DFT results

Formula & Symmetry & Case & Method & Remark & Result & experiment \\
\hline
Hf$_{2}$ZrSiO$_{8}$ & I$\bar{4}$, #82 & - & DFT-PBEsol & - & orientationally averaged electronic relative permittivity ε$_{r}$,∞ 4.840; long-wavelength index of refraction (isotropic average) 2.200; birefringence (n$_{e}$ − n$_{o}$) -0.074 & - \\
CaCuP & P63/mmc & - & hybrid DFT (HSE06) & doubtful & calculated VBM–CBM gap 0.7 eV & CaCuP (hexagonal, planar Cu-P sheets, P63/mmc): band gap 0.9 eV (film, optical transmission and reflection) \\
Ti$_{3}$PtS$_{4}$Se$_{2}$Te$_{2}$ & P1, #1 & on the lattice of Sn3PtS4Se2Te2 & HSE06+D3(BJ) & doubtful: this method may have relaxed the cell to another structure than the given one & calculated VBM–CBM gap 0.7 eV & - \\
V$_{2}$TaSn & Cmcm, #63 & -2.25% biaxial strain in the (001) plane & BEEF-vdW & - & average volume per atom 16 Å3/atom & - \\
MoSbBi & I4/mmm, #139 & +1.5% biaxial strain in the (001) plane, other dimensions held & r2SCAN+D3(BJ) & - & average nearest-neighbor distance 2.878 Å; shortest Mo–neighbor distance in the first coordination shell 2.667 Å; maximum first-shell bond length around molybdenum 3.279 Å & - \\
Ga$_{2}$AlP$_{3}$ & I$\bar{4}$m2, #119 & -0.75% biaxial strain in the (001) plane & DFT (r2SCAN) & without LO-TO splitting & highest-frequency Γ mode without LO–TO splitting 460 1/cm & - \\
BaPdZn$_{2}$Si & I4mm, #107 & +4.5% shear strain between [110] and [001] & DFT (r2SCAN) & - & average DOS within approximately ±0.2 eV of the Fermi level 0.427 states/eV per atom; energy difference ΔE with respect to the unstrained lattice 4.706 meV per atom; τ 1.646 GPa & - \\
ε-dititanium nitride & P4$_{2}$/mnm, #136 & -1.5% uniaxial strain along [110] & BLYP & - & average DOS within approximately ±0.2 eV of the Fermi level 0.504 states/eV per atom & - \\